Task: estimate the HSE06 result for RbYS$_2$ in R$\bar{3}$m.
Answer: calculated E$_g$ (direct) 4.02 eV

Q: What does HSEsol give for KAlTe$_2$ in I$\bar{4}$2d?
A: The calculated E$_g$ (direct) is 2.99 eV, the ρ$_{calc}$ is 3.78 g/cm³ and the energy relative to competing phases is 39 meV per atom.

Task: estimate the HSE06 result for barium titanium trisulfide in Cc.
Answer: calculated E$_g$ (direct) 0.59 eV
Measurements on BaTiS3 (quasi-1D hexagonal, P63cm) find a band gap of 0.28 eV (optical absorption).

Task: estimate the HSE06 result for Ca2CdAs2 in Cmc21.
Answer: calculated E$_g$ (direct) 1.58 eV
Measurements on Ca2CdAs2 (Cmc21) find a band gap of 1.0 eV (UV/vis absorption).

Q: What does HSE06 give for Cs3Sr2CaBi3 in Pmmn?
A: The calculated E$_g$ (direct) is 1.54 eV.

Q: What does HSEsol give for RbAuSe$_2$ in P4/mbm?
A: The calculated E$_g$ (direct) is 2.16 eV, the ρ$_{calc}$ is 6.28 g/cm³ and the energy relative to competing phases is -34 meV per atom.

Q: What does HSE06 give for CsCl-type caesium fluoride?
A: The calculated E$_g$ (direct) is 7.96 eV, the ρ$_{calc}$ is 5.10 g/cm³ and the energy relative to competing phases is 105 meV per atom.
When CsF (Fm-3m) is measured, the density is 4.6 g/cm³.

Q: What does r2SCAN0 give for cesium fluoborate in I4$_1$/amd?
A: The calculated E$_g$ (direct) is 11.51 eV, the ρ$_{calc}$ is 3.60 g/cm³ and the energy relative to competing phases is -248 meV per atom.
Experimentally, CsBF4 (barite type, Pnma) has a density of 3.305 g/cm³.